r2SCAN+D3(BJ) run on BiI [No. 225] finished: computed energy gap = 0.00 eV; vs measured: BiI (C2/m): band gap 0.14 eV (ARPES on cleaved)
RPBE run on SnO, 2D form finished: computed energy gap = 2.88 eV